DFT results

formula; space group; case; method; result; observed
monoclinic TaNb2VO10; Cm; at p = 8 GPa; MS2; calculated minimum direct band gap 1.739 eV; -
triclinic C8H12N4; P-1; under uniaxial strain of -1.2% in the [001] direction; r2SCAN+D3(BJ); volume per atom 9.2 Å³ per atom; unstrained C8H12N4 (P-1): volume = 9.86 Å³/atom (183 K, diffraction)
cubic NbNi2; Fd-3m; -; PBEsol; bulk elastic modulus 233 GPa; -
tetragonal Cd4SSe2Te; I-4m2; -; PBEsol; density of electronic states g(E) within roughly 0.2 eV on either side of the Fermi level 0.316 states/eV per atom; -